Simulation summary

Q: What does hybrid DFT (HSE06) give for epsilon-GaTe?
A: The theoretical E$_g$ (direct) is 1.074 eV.
As measured, GaTe (P63/mmc) has a smallest direct gap of 1.45 eV (film, optical transmission).

Task: estimate the HSE06@PBE result for Au$_2$Cs$_2$Br$_3$Cl$_3$(110) surface [Fmm2] (d$_{slab}$ = 4.0 Å) (remark: doubtful: the k-mesh, or the interpolation on it, may be too coarse).
Answer: theoretical E$_g$ (direct) 2.295 eV

Task: estimate the DFT (PBE) result for NbTaAsP(010) surface [Imm2] (d$_{slab}$ = 3.4 Å) (remark: doubtful: the gap is so narrow that the bands may be crossed or inverted).
Answer: theoretical E$_g$ (direct) 0.105 eV

Task: estimate the DFT (PBEsol) result for SnGe$_2$SeTe$_2$ [P3m1].
Answer: theoretical E$_g$ (direct) 0.334 eV

Task: estimate the DFT (PBEsol) result for Zn$_2$Na$_2$S$_3$(010) surface [P2$_1$/c] (d$_{slab}$ = 10.6 Å).
Answer: theoretical E$_g$ (direct) 2.335 eV
Experiment gives bulk Zn2Na2S3 (C2/c) a band gap of 3.6 eV (powder, diffuse reflectance).

Task: estimate the HSE06@PBE result for BiSbSeTe$_2$ [P2$_1$/m].
Answer: theoretical E$_g$ (direct) 0.599 eV

Q: What does PBE0@PBE give for PtHfS$_2$Se$_2$ [Pm]?
A: The theoretical E$_g$ (direct) is 2.198 eV.

Task: estimate the DFT (r2SCAN) result for MgNaF$_3$(001) surface [Pnma] (d$_{slab}$ = 5.4 Å).
Answer: theoretical E$_g$ (direct) 6.541 eV

Task: estimate the HSE06@PBE result for a 2D form of Pt$_2$Sn$_2$S$_3$Se$_5$ [Pm] (1-layer slab).
Answer: theoretical E$_g$ (direct) 2.169 eV

Q: What does DFT (PBEsol) give for zincblende CdS(110) surface [F$\bar{4}$3m] (d$_{slab}$ = 10.3 Å)?
A: The theoretical E$_g$ (direct) is 1.546 eV.
Experiment gives bulk CdS (sphalerite, F-43m) a band gap of 2.42 eV (298 K).

Q: What does HSE06@PBE give for alpha-LiSiNO(100) surface (d$_{slab}$ = 5.2 Å)?
A: The theoretical E$_g$ (direct) is 4.745 eV.

Task: estimate the HSE06@PBE result for M-type LuTaO4 [C2/c].
Answer: theoretical E$_g$ (direct) 6.096 eV

Task: estimate the DFT (r2SCAN) result for a 2D form of GeSb$_2$Te$_4$ [R3m] (1-layer slab).
Answer: theoretical E$_g$ (direct) 0.607 eV

Q: What does TPSS give for a (110)-oriented film of SnO$_2$ (with a thickness of about 7 Å)?
A: The theoretical E$_g$ (direct) is 1.756 eV.

Q: What does hybrid DFT (HSE06) give for the (10-10) surface of Mg2ZnO3 [P-3m1] (10.4 Å film)?
A: The theoretical E$_g$ (direct) is 1.193 eV.

Q: What does HSE03 give for HgCd$_2$S$_2$Te(11$\bar{2}$0) surface [P3m1] (d$_{slab}$ = 8.6 Å)?
A: The theoretical E$_g$ (direct) is 1.734 eV.

Q: What does DFT (r2SCAN) give for the (100) surface of KNa2AsO4 [I-42m] (5.7 Å film)?
A: The theoretical E$_g$ (direct) is 4.003 eV.

Q: What does hybrid DFT (HSE06) give for ordered Hf$_{0.25}$Zr$_{0.75}$O$_2$(001) surface [Immm] (d$_{slab}$ = 10.4 Å)?
A: The theoretical E$_g$ (direct) is 4.305 eV.

Q: What does DFT-LDA give for the (110) surface of AlTaO4 [C2/m] (10.9 Å film)?
A: The theoretical E$_g$ (direct) is 3.763 eV.

Q: What does HSE06@PBE give for CaMg2Sb2 [P-3m1]?
A: The theoretical E$_g$ (direct) is 1.985 eV.

Q: What does rSCAN give for a two-dimensional structure of ScAlSe₃ (scandium aluminum selenide) [#156] (1 layer)?
A: The theoretical E$_g$ (direct) is 1.551 eV.

Q: What does DFT (PBE) give for thortveitite-type Cd$_2$As$_2$O$_7$(110) surface [C2/m] (d$_{slab}$ = 11.1 Å)?
A: The theoretical E$_g$ (direct) is 2.012 eV.

Task: estimate the DFT (PBEsol) result for SnSi$_3$CGe$_3$(010) surface [Cm] (d$_{slab}$ = 3.8 Å).
Answer: theoretical E$_g$ (direct) 0.836 eV

Q: What does PBE+D3 give for a 2D form of rhombohedral Sb$_2$Se$_3$ [R$\bar{3}$m] (number of layers: 2)?
A: The theoretical E$_g$ (direct) is 0.432 eV.
When bulk Sb2Se3 (phase not stated) is measured, the smallest direct gap is 1.17 eV (polycrystal, stoichiometric).

Q: What does PBE0@PBE give for the (11-20) surface of 2H-SiC [P63mc] (4.6 Å film, hydrogen-capped)?
A: The theoretical E$_g$ (direct) is 5.441 eV.
In the lab, bulk SiC (3C, F-43m) shows a smallest direct gap of 6.0 eV (298 K).

Q: What does PBE+D3 give for CuPt-ordered In$_{0.5}$Al$_{0.5}$P(11$\bar{2}$0) surface (d$_{slab}$ = 4.0 Å)?
A: The theoretical E$_g$ (direct) is 2.179 eV.
In the lab, In0.5Al0.5P (zincblende random alloy, F-43m) shows a smallest direct gap of 2.6 eV (film, low-temperature optical absorption).

Q: What does DFT (PBEsol) give for the (110) surface of zinc-blende GaP [F-43m] (9.6 Å film)?
A: The theoretical E$_g$ (direct) is 1.615 eV.
When bulk GaP (F-43m) is measured, the smallest direct gap is 2.8 eV.

Task: estimate the hybrid DFT (HSE06) result for a sheet of Zn2PBr [R3m] (3 layers) (remark: doubtful: the run may have ended in a false, metastable or unconverged electronic or spin state).
Answer: theoretical E$_g$ (direct) 0.776 eV

Task: estimate the PBE0@PBE result for ordered Mg$_{0.5}$Zn$_{0.5}$O(11$\bar{2}$0) surface [P3m1] (d$_{slab}$ = 6.6 Å).
Answer: theoretical E$_g$ (direct) 4.684 eV
Measurements on Mg0.5Zn0.5O (alloy, P63mc) find a band gap of 4.5 eV (film).

Q: What does HSE06@PBE give for BaSeS [Cc]?
A: The theoretical E$_g$ (direct) is 1.958 eV.

Task: estimate the hybrid DFT (HSE06) result for SnMg$_2$SiN$_4$(100) surface [I$\bar{4}$] (d$_{slab}$ = 4.7 Å).
Answer: theoretical E$_g$ (direct) 1.976 eV

Task: estimate the DFT-LDA result for a sheet of Bi2Sb2S3Te3 [Cm] (2 layers).
Answer: theoretical E$_g$ (direct) 0.412 eV